C2N2O6S2 (space group C2/c), at 6 GPa | optB88-vdW | electron effective mass m* 2.68 m_0
Sn₂TiZrSe₂ (space group P4mm, no. 99) | SOGGA | E_f -0.78 eV per atom
Ga2TeS (space group P-3m1), -0.8% uniaxial strain along [1-100] | r2SCAN+D3(BJ) | ΔE vs. the undeformed cell 0.466 meV per atom | uniaxial stress σ (positive in tension) -0.679 GPa
BiGaPt₂Zr₂ (space group I4̄2d, no. 122), +1% biaxial strain parallel to (110) | PBEsol | harmonic mean of the directional hole effective masses 0.460 m_0 | ΔE vs. the undeformed cell 2.913 meV per atom | average in-plane stress (σ_xx + σ_yy)/2 (tensile > 0) 2.189 GPa
Ca2Cr2O5 (space group P4/mmm) | MACE-MPA-0 (machine-learned potential) (remark: not the ground state) | C44 36.05 GPa | Voigt-Reuss-Hill Poisson ratio ν_VRH 0.334 | longitudinal acoustic velocity (polycrystalline average) 7.043 km s⁻¹ | transverse elastic wave velocity in the polycrystal 3.519 km s⁻¹ | Debye temperature from elastic wave velocities 507.6 K
AgNi (space group Pmma, no. 51) | EAM (force field) | Hill shear modulus 30.39 GPa | VRH Young's modulus 84.30 GPa | Voigt-Reuss-Hill Poisson ratio ν_VRH 0.387 | longitudinal acoustic velocity (polycrystalline average) 4.167 km s⁻¹ | transverse elastic wave velocity in the polycrystal 1.788 km s⁻¹ | Debye temperature from elastic wave velocities 246.4 K
Pr5P4S (space group Immm) | PET-OMat-S (machine-learned potential) | bulk elastic modulus 77 GPa
NaBrF₂ (space group R3̄m, no. 166), under an applied pressure of 15 GPa | PET-MAD-S 1.6 (machine-learned potential) | average volume per atom 13.8 A^3/atom
NiCu₃Co₄ (space group Immm, no. 71) | PBEsol | average volume per atom 10.8 A^3/atom
Cu₇Ag (space group P6̄m2, no. 187) | LDA (remark: doubtful: it includes the strain energy of another functional's geometry) | E_f 0.33 eV per atom
Ge₃Si₄C₃ (space group Cm, no. 8) | r2SCAN+rVV10 (remark: doubtful: the k-mesh, or the interpolation on it, may be too coarse) | density of states within about 0.2 eV of the Fermi energy 0.084 states/eV per atom
brannerite-type V₂ZnO₆, under uniaxial strain of -1% in the [001] direction | r2SCAN | electron effective mass m* 1.65 m_0
SnCdCu₂S₄ (space group C2, no. 5) | rev-vdW-DF2 | density of states within about 0.4 eV of the Fermi energy 0.459 states/eV per atom
Ni₂Co₅Fe₂Si (space group P4/mmm, no. 123) | PET-OMat-S (machine-learned potential) | average volume per atom 11.0 A^3/atom
AlMo₂Nb₃ (space group P4/mmm, no. 123) | MGGAC | density of states within about 0.2 eV of the Fermi energy 0.521 states/eV per atom
TiAl3-type Pt₃V | r2SCAN | net magnetic moment μ 0.26 μB per atom; vs lab value: saturation moment per atom 0.025 μB (4.2 K, high-field magnetization to 150 kOe)
AgSe (space group I4/m, no. 87) | r2SCAN (remark: doubtful) | average volume per atom 24.8 A^3/atom
SnRh₆Mo (space group P4/mmm, no. 123) | MGGAC | density of states within about 0.2 eV of the Fermi energy 0.582 states/eV per atom
Cu₄Si (space group I4/m, no. 87), under uniaxial strain of +1% in the [110] direction | HSE06 | density of states within about 0.2 eV of the Fermi energy 0.179 states/eV per atom
C₁₈H₁₂F₄ (space group P1̄, no. 2), under uniaxial strain of +2% in the [010] direction | HSE06+D3 | average volume per atom 10.2 A^3/atom; vs lab value: unstrained C18H12F4 (P-1): volume 10.41 Å³/atom (183 K, diffraction)
Hg₂MgS₃ (space group P3̄m1, no. 164), at the lattice parameters of MgHg₂Se₃ | LDA | calculated VBM–CBM gap 0.00 eV
SO₃ (space group P4̄2₁c, no. 114), under an applied pressure of 3 GPa | r2SCAN+D3(BJ) | lattice constant a 8.935 Å | c-axis length 4.661 Å | calculated density 2.858 g/cm³ | average nearest-neighbor distance 1.452 Å | d_min(O–first shell) 1.395 Å | d_max from O to its first coordination shell 1.632 Å; vs lab value: SO3 (phase not stated) at ambient pressure: density 2.29 g/cm³ (298 K)
ZnCaGe₂O₆ (space group R3̄, no. 148) | PBEsol | E_f -1.99 eV per atom
C₈H₆N₂S₆ (space group P2₁/c, no. 14), under an applied pressure of 0.5 GPa | LDA | calculated lowest direct bandgap 0.687 eV